- Rb2KTeH (P4/mmm), +3% uniaxial strain along [100]: PBEsol volume 33.3 Å³/atom
- HgPbZn3S3Te2 (Cm): r2SCAN+rVV10 volume 25.9 Å³/atom
- GaAl5SbAs5 (P3m1), -3% biaxial strain in the (0001) plane: WC volume 22.8 Å³/atom
- rhombohedral barium titanate, -1.6% biaxial strain in the (11-20) plane: BEEF-vdW volume 13.2 Å³/atom; vs observed: unstrained BaTiO3 (R3m): volume = 12.84 Å³/atom (diffraction)
- CsTlInNbTe4 (I222): PET-OMat-S (machine-learned potential) volume 41.3 Å³/atom
- Au3Cu5 (Cmmm): EAM (force field) volume 13.5 Å³/atom
- TaNi2B2 (I4/mmm): rVV10 volume 9.9 Å³/atom
- RbK2NaBr4 (P2/m), +3% biaxial strain in the (001) plane: MACE-MPA-0 (machine-learned potential) volume 37.6 Å³/atom
- SrMgCu2 (R-3m): r²SCAN volume 22.9 Å³/atom
- Sc2GeTe (R3m): LDA volume 21.9 Å³/atom
- AuAlSiSe4 (I-4): AM05 volume 23.8 Å³/atom
- AgInGa4Te4Se4 (P-42m): LDA volume 27.4 Å³/atom
- α-zinc diphosphide (P4_32_12), -2.25% uniaxial strain along [001]: PET-OMat-S (machine-learned potential) volume 20.0 Å³/atom; vs observed: unstrained ZnP2 (P43212): volume = 19.82 Å³/atom (diffraction)
- NiCu2Al3 (P-3m1): LDA volume 12.0 Å³/atom
- AuInGe (F-43m): r²SCAN volume 22.2 Å³/atom
- Ru2Cu2Co (Immm): r²SCAN volume 12.6 Å³/atom
- InGaAlN3 (P3m1): SCAN+rVV10 volume 12.3 Å³/atom
- FrOsF6 (R-3m), -1% biaxial strain in the (10-10) plane: PBEsol volume 19.4 Å³/atom
- Ba2P (I4_1/amd): r²SCAN volume 48.9 Å³/atom
- TiMo2NbC2 (Pm): HISS volume 12.6 Å³/atom
- CaGeO2S (P4mm): MACE-MPA-0 (machine-learned potential) volume 15.3 Å³/atom
- ScIr3C (Pm-3m): GAM volume 13.7 Å³/atom
- GaAl3AsSb3 (Amm2), at 4 GPa: PBEsol+D3(BJ) volume 25.2 Å³/atom
- CoMo3 (Immm), -0.5% uniaxial strain along [001]: HISS volume 14.6 Å³/atom